Computed values

Task: estimate the DFT-PBE result for Ge1 N4 Sn2 (I-42d).
Answer: volume 14 Å3/atom

Task: estimate the DFT-PBEsol result for ordered SnGe1.5Si0.5N4 (Cm) (+1% equibiaxial strain in (001)).
Answer: lowest optical phonon frequency at Γ (imaginary shown as negative) 122.3 cm^-1

Task: estimate the optB88-vdW result for Li2ZrWO6 (R3) (remark: doubtful: it includes the strain energy of another functional's geometry).
Answer: ΔHf -2.8 eV per atom

Q: What does DFT (LDA) give for Ta2IrCo5 (Amm2)?
A: The ΔHf is -0.4 eV per atom.

Q: What does DFT-PBEsol give for C1 F5 Y3 (P-62m) (remark: doubtful)?
A: The reciprocal of the direction-averaged inverse hole effective mass is 0.570 m₀.

Q: What does PET-OMAD-S (machine-learned potential) give for O5 Sn1 W1 (Pm) (remark: without LO-TO splitting)?
A: The highest optical phonon frequency at Γ is 873 cm^-1.

Task: estimate the DFT-PBEsol result for As1 Ga1 In5 P2 Sb3 (Pm) (shear strain of +3.6% between the [010] and [001] directions).
Answer: mean nearest-neighbor separation 2.603 Å, min. As–1NN distance 2.629 Å and first-shell As bond distance (max.) 2.666 Å

Q: What does DFT (LDA) give for a sheet of InGaSe2 (remark: doubtful)?
A: The ionization energy is 6.2 eV.

Task: estimate the DFT (r2SCAN) result for Au1 Sc1 Zn2 (Fm-3m) (remark: without LO-TO splitting).
Answer: highest optical phonon frequency at Γ 249 cm^-1

Task: estimate the GFN1-xTB (tight binding) result for ordered Ga0.5Al0.5As (P3m1) (-1% equibiaxial strain in (0001)).
Answer: lowest optical phonon frequency at Γ (imaginary shown as negative) 41.97 cm^-1

Task: estimate the GLLB-SC result for HfSiO4 (hafnium silicate) (F-43m) ((001) in-plane biaxial strain of -2.25%, no out-of-plane cell relaxation).
Answer: computed minimum vertical band gap 9.757 eV

Q: What does PBE+D3(BJ) give for ordered Mg0.5Zn0.5O (Cm) (Cm-type order, 50% pairs of dissimilar atoms) (remark: doubtful: it includes the strain energy of another functional's geometry)?
A: The ΔHf is -2.1 eV per atom.

Task: estimate the DFT-PBEsol result for Bi1 Nb1 O6 Rb2 (Fm-3m).
Answer: Hill-averaged shear modulus GH 100.7 GPa, VRH-averaged elastic modulus E 244.4 GPa, elastic stiffness c11 316.3 GPa, elastic stiffness c12 55.47 GPa and elastic stiffness c44 84.60 GPa

Task: estimate the DFT-PBE result for LaCuOS (P4/nmm) (+1.5% biaxial strain in the (110) plane, other dimensions held).
Answer: static dielectric constant 30

Q: What does DFT (r2SCAN) give for Mo1 Se4 Sn1 (P2/m) (remark: doubtful: it includes the strain energy of another functional's geometry)?
A: The ΔHf is -0.4 eV per atom.

Q: What does MACE-MPA-0 (machine-learned potential) give for As1 Ga2 In1 P2 (P3m1)?
A: The bulk modulus B0 is 68 GPa.

Q: What does DFT-PBE give for Bi2 Fe1 O6 Ru1 (R3)?
A: The unit-cell edge length a is 5.660 Å, the c is 13.87 Å, the crystallographic density Dx is 8.685 g cm⁻³ and the mean nearest-neighbor separation is 2.087 Å.

Task: estimate the DFT (LDA) result for ordered Ba0.5Sr0.5HfO3 (Fm-3m) (remark: doubtful).
Answer: reciprocal of the direction-averaged inverse hole effective mass 1.190 m₀

Q: What does SevenNet-0 (machine-learned potential) give for rock-salt copper(I) chloride?
A: The volume is 17 Å3/atom.
In experiments on CuCl (P63mc), the volume is 21.25 Å³/atom (diffraction).

Task: estimate the DFT (r2SCAN) result for C3 Ta2 V1 (Immm) (+1.2% equibiaxial strain in (001)).
Answer: volume 11 Å3/atom

Task: estimate the DFT-PBEsol result for Co5 Pd1 (R32) (under uniaxial strain of -2% in the [1-100] direction).
Answer: unit-cell edge length a 4.311 Å, c 12.20 Å, crystallographic density Dx 10.03 g cm⁻³, mean nearest-neighbor separation 2.450 Å, min. Co–1NN distance 2.427 Å and first-shell Co bond distance (max.) 2.553 Å

Task: estimate the hybrid DFT (HSE06) result for NbP (niobium phosphide) (I41md) (-2% equibiaxial strain in (001)).
Answer: computed band gap 0.0 eV
Measurements on unstrained NbP (I41md) find a band gap of 0 eV (a metal, no gap).

Task: estimate the PBE+D3(BJ) result for ordered In0.5Ga0.5Se0.5Te0.5 (P-6m2) (external pressure of 1 GPa).
Answer: unit-cell edge length a 4.021 Å, c 16.39 Å, crystallographic density Dx 5.660 g cm⁻³ and mean nearest-neighbor separation 2.634 Å

Q: What does hybrid DFT (HSE06) give for MgTiO3 (R-3) (on the lattice of MgSnO3)?
A: The computed band gap is 5.1 eV.
When unstrained MgTiO3 (geikielite, R-3) is measured, the band gap is 3.7 eV.